Simulation summary

defect chalcopyrite zinc thiogallate, [100] axis strained uniaxially by +0.5% / GGA-PBEsol / me*: 0.22 m_0
hexagonal SrHfSi3O9 (P-6c2), keeping the BaHfSi3O9 lattice / r²SCAN / mean NN distance: 1.738 Å / average nearest-neighbor distance at the 6-coordinate Sr site: 2.731 Å
monoclinic Sn5Ge (Cm), +1.2% equibiaxial strain in (010) / GGA-PBEsol / a: 23.76 Å / lattice constant b: 4.592 Å / lattice constant c: 7.786 Å / calculated density: 5.549 g/cm3 / mean NN distance: 2.739 Å / shortest Ge nearest-neighbour distance: 2.673 Å
monoclinic ordered Ga0.5Al0.5Sb (C2/m) / GGA-PBE / volume: 23.7 Å3/atom
tetragonal ordered Zr0.75Hf0.25O2 (P-4m2), +2.25% equibiaxial strain in (001), other strain components zero / GGA-PBEsol (remark: without LO-TO splitting) / highest Γ-point phonon frequency: 624 cm^-1
L21 TmAu2In / MACE-MPA-0 (machine-learned potential) / isotropic shear modulus μ (Hill approximation): 28.39 GPa / VRH Young's modulus: 76.99 GPa / elastic stiffness constant C11: 117.1 GPa / elastic stiffness constant C12: 74.94 GPa / elastic stiffness constant C44: 34.66 GPa / Poisson's ratio (Voigt–Reuss–Hill average): 0.356
rhombohedral ordered Mg0.2Cd0.4Zn0.4O (R3m) / GGA-PBE / volume: 14.1 Å3/atom
tetragonal SnNiPF (P4/mmm), at a pressure of 12 GPa / LDA (VWN) / DOS within ~0.2 eV of EF: 0.891 states/eV per atom / Fermi-surface average of vF: 2.627 10⁵ m/s / spin polarization near EF: -70.41 % / largest local spin magnetic moment μ_spin: 0.553 μB
zinc-blende germanium carbide / r²SCAN / calculated density: 5.886 g/cm3 / mean NN distance: 1.979 Å / a: 4.571 Å / average nearest-neighbor distance at the 4-coordinate Ge site: 1.979 Å
rhombohedral FeMnSSe (R3m) / GGA-PBE / DOS within ~0.2 eV of EF: 0.459 states/eV per atom / Fermi-surface average of vF: 3.165 10⁵ m/s / spin polarization near EF: 54.14 % / largest local spin magnetic moment μ_spin: 3.496 μB
tetragonal ordered Ge2.5Si0.5N4 (I-4), +2% equibiaxial strain in (001) / GGA-PBEsol / calculated Eg (direct): 2.011 eV
monoclinic PbSi2N4 (P2_1/m) / GFN1-xTB (tight binding) / lowest zone-center optical phonon frequency (negative if imaginary): 54.70 cm^-1
tetragonal Sr2TiCrO6 (P4/mmm) / GGA-PBEsol / net magnetization: 0.20 μ_B/atom
monoclinic ordered Sn0.75Ge0.25O (Cm) / r²SCAN+rVV10 / me*: 0.35 m_0
1T-hafnium disulfide, uniaxially strained by +2% along [1-100], zero transverse strain / PBE+D3(BJ) / mean NN distance: 2.539 Å / shortest Hf nearest-neighbour distance: 2.539 Å / d_max from Hf to its first coordination shell: 2.554 Å
GeS (P63/mmc) / GGA-PBE / heat of formation: -0.12 eV/atom [lab value: GeS (Pnma): formation enthalpy = -69 kJ/mol, or -0.358 eV/atom (298 K)]
ilmenite-type magnesium metasilicate, +3% equibiaxial strain in (0001), other strain components zero / rigid-ion Morse (force field) (remark: without LO-TO splitting) / highest Γ-point phonon frequency: 879 cm^-1 [lab value: unstrained MgSiO3 (R-3): highest zone-centre phonon = 802 cm⁻¹ (powder, 293 K, Raman spectroscopy)]
Ta2ZnSn (Pmmm), +1.6% biaxial strain in the (001) plane / DFT-LDA / DOS within ~0.2 eV of EF: 0.557 states/eV per atom
Mg4CdHgO6 (P2/m) / DFT-LDA / calculated band gap Eg: 1.21 eV
chalcopyrite InGaP2 (I-42d) / GFN1-xTB (tight binding) / volume: 24.1 Å3/atom
monoclinic TaVSe5 (Pm) / MACE-MPA-0 (machine-learned potential) / volume: 31.3 Å3/atom
trigonal AuGaO2 (P3m1), keeping the AgGaO2 lattice / GGA-PBE (remark: doubtful) / DOS within ~0.2 eV of EF: 0.316 states/eV per atom
Ba2CoWO6 (Fm-3m) / DFT-LDA / net magnetization: 0.30 μ_B/atom [lab value: saturation moment per atom = 0.21 μB (in a saturating field, 1.6 K, pulsed-field magnetization)]
trigonal ZrSnSe4 (P-3m1), +2.4% equibiaxial strain in (0001), other strain components zero / DFT-LDA / calculated band gap Eg: 0.17 eV